r2SCAN+D4 predicts that SbNH3Cl5 [P1] has a cell volume per atom of 21.8 Å3/atom.
r2SCAN+rVV10 gives ordered IrSeBr0.5Cl0.5 [Pmm2] a cell volume per atom of 22.1 Å3/atom.
r2SCAN+rVV10 predicts that Cs2PdF6 [Fm-3m] has a cell volume per atom of 19.4 Å3/atom. In the lab, it shows a volume of 20.25 Å³/atom (diffraction).
DFT-r2SCAN predicts that NaTmF4 [Cmcm] has a cell volume per atom of 12.1 Å3/atom.
DFT-r2SCAN gives Pr2CuGaO6 [P21/c] a cell volume per atom of 11.6 Å3/atom.
DFT-r2SCAN predicts that RbTlI2 [I41/amd] has a cell volume per atom of 47.1 Å3/atom.
DFT-PBE gives MgGa4 [Immm] a cell volume per atom of 19.1 Å3/atom.
r2SCAN+rVV10 gives rocksalt KBr a cell volume per atom of 35.0 Å3/atom. Experimentally, KBr (Fm-3m) has a volume of 35.69 Å³/atom (diffraction).
r2SCAN+rVV10 predicts that zincblende CdS [F-43m] has a cell volume per atom of 25.0 Å3/atom. Experimentally, it has a volume of 24.81 Å³/atom (diffraction).
r2SCAN+U+rVV10 gives K2AgV2F14 [P21] a cell volume per atom of 14.3 Å3/atom.
DFT-r2SCAN predicts that double perovskite Cs2BiCuBr6 has a cell volume per atom of 33.8 Å3/atom.
DFT-PBE predicts that SrCu2As2 [I4/mmm] has a cell volume per atom of 19.4 Å3/atom.
DFT-r2SCAN gives Ca2CoNiGe4 [P21/m] a cell volume per atom of 18.2 Å3/atom.
r2SCAN+rVV10 gives BiAsO4 [I41/amd] a cell volume per atom of 14.1 Å3/atom. Experimentally, BiAsO4 (P21/c) has a volume of 13.35 Å³/atom (diffraction).
DFT-PBE predicts that ZrPt2Zn [Fm-3m] has a cell volume per atom of 16.9 Å3/atom.
DFT-r2SCAN gives LiYSe2 [P4/mmm] a cell volume per atom of 23.1 Å3/atom.
r2SCAN+rVV10 predicts that K2ReBr6 [I4/m] has a cell volume per atom of 30.3 Å3/atom. As measured, K2ReBr6 (Fm-3m) has a volume of 31.65 Å³/atom (diffraction).
DFT-r2SCAN gives LiNi2In [Fm-3m] a cell volume per atom of 13.2 Å3/atom.
DFT-PBE gives Ca2Hf5O12 [P-1] a cell volume per atom of 12.8 Å3/atom.
r2SCAN+U predicts that CoF4 [I4/mmm] has a cell volume per atom of 12.2 Å3/atom.
DFT-r2SCAN predicts that PrAgBi2 [P4/nmm] has a cell volume per atom of 27.9 Å3/atom.
r2SCAN+U gives KSrTiOsO6 [P4/nmm] a cell volume per atom of 12.0 Å3/atom.
r2SCAN+rVV10 predicts that Co2N [Pnnm] has a cell volume per atom of 9.1 Å3/atom. Experimentally, it has a volume of 9.52 Å³/atom (diffraction).
DFT-r2SCAN predicts that TlTi2F7 [Cmmm] has a cell volume per atom of 13.7 Å3/atom.